[GGA-PBEsol] Al2In2N3P in Pmm2, no. 25, Pb_{Al} defect (next to 2 N), 1 in 8: unit-cell parameter a = 3.503 Å, unit cell dimension b = 3.497 Å, cell length c = 9.983 Å, mean dopant–neighbour distance over the 2 closest atoms = 2.512 Å, lattice volume change on a per-atom basis = 2.963 %
[rev-vdW-DF2] Mo2SeTe3 in Pmm2, no. 25, Sb_{Te} defect (site 1 of 3), 1 in 12: unit-cell parameter a = 3.471 Å, mean dopant–neighbour distance over the 3 closest atoms = 2.777 Å
[GGA-PBE] Ga2AlP3 in P-1: unit-cell parameter a = 3.887 Å, unit cell dimension b = 6.856 Å, cell length c = 10.27 Å
[GGA-PBEsol] Ba2ZrTiO6 in Amm2: unit-cell parameter a = 8.082 Å, unit cell dimension b = 5.834 Å, cell length c = 5.866 Å, ρ = 6.120 g/cm³, avg. NN distance r_NN = 2.125 Å, mean nearest-neighbour (NN) distance of zirconium for a coordination number of 6 = 2.081 Å
[GGA-PBEsol] 4H-Ag: unit-cell parameter a = 2.872 Å, cell length c = 9.335 Å, ρ = 10.75 g/cm³, avg. NN distance r_NN = 2.863 Å, min. internuclear distance = 2.863 Å [experiment: a = 2.886, c = 10 Å (diffraction); Ag (phase not stated): density 10.5 g/cm³ (293 K, cubic)]
[GGA-PBE] AlInP2 in I-4m2, no. 119: unit-cell parameter a = 8.108 Å, cell length c = 11.45 Å
[GGA-PBE] Pt2SSe2Te in Cm, no. 8: unit-cell parameter a = 12.37 Å, unit cell dimension b = 3.820 Å, cell length c = 6.603 Å, ρ = 8.840 g/cm³, avg. NN distance r_NN = 2.527 Å, angle between the a and c axes of the conventional cell = 121.5 degrees
[GGA-PBEsol] Si4Ge3Sn in P3m1, no. 156, In_{Sn} defect, 1 in 4: unit-cell parameter a = 3.969 Å, cell length c = 13.23 Å, mean dopant–neighbour distance over the 4 closest atoms = 2.523 Å, lattice volume change on a per-atom basis = -0.239 %
[GGA-PBE] Ni, Zn_{Ni} defect, 1 in 27: unit-cell parameter a = 3.527 Å, mean dopant–neighbour distance over the 12 closest atoms = 2.507 Å, lattice volume change on a per-atom basis = 0.679 %
[r2SCAN meta-GGA] defect chalcopyrite Al2CdSe4, Ag_{Cd} defect, 1 in 5: unit-cell parameter a = 5.847 Å, cell length c = 10.64 Å, mean dopant–neighbour distance over the 4 closest atoms = 2.612 Å, lattice volume change on a per-atom basis = -0.284 %
[GGA-PBE] Ge5Si in R3, no. 146: unit-cell parameter a = 6.969 Å, cell length c = 19.92 Å
[r2SCAN meta-GGA] Zr4Hf3N7 in P-1, no. 2, O_{N} defect (next to 6 Zr), 1 in 14: unit-cell parameter a = 3.215 Å, unit cell dimension b = 7.210 Å, cell length c = 7.928 Å, mean dopant–neighbour distance over the 6 closest atoms = 2.349 Å, lattice volume change on a per-atom basis = 0.034 %
[r2SCAN meta-GGA] KAsF6 in R-3: unit-cell parameter a = 7.263 Å, cell length c = 7.141 Å, ρ = 3.482 g/cm³, avg. NN distance r_NN = 1.882 Å, min. internuclear distance = 1.746 Å [experiment: a = 7.39 Å (single crystal, single-crystal XRD)]
[GGA-PBE] TaAlO4 in I4_1md, no. 109, Si_{Al} defect, 1 in 6: unit-cell parameter a = 6.494 Å, cell length c = 5.973 Å, mean dopant–neighbour distance over the 6 closest atoms = 1.847 Å, lattice volume change on a per-atom basis = -1.016 %
[GGA-PBEsol] cubic SnBaO3 in Pm-3m, no. 221, Nb_{Sn} defect, 1 in 8: unit-cell parameter a = 4.152 Å, mean dopant–neighbour distance over the 6 closest atoms = 1.996 Å, lattice volume change on a per-atom basis = 1.234 %
[r2SCAN meta-GGA] Pb2Ag5O6 in P-31m, no. 162: unit-cell parameter a = 5.947 Å, cell length c = 6.468 Å [experiment: a = 5.932, c = 6.41 Å (hexagonal layered, Kagome silver layers, powder, diffraction)]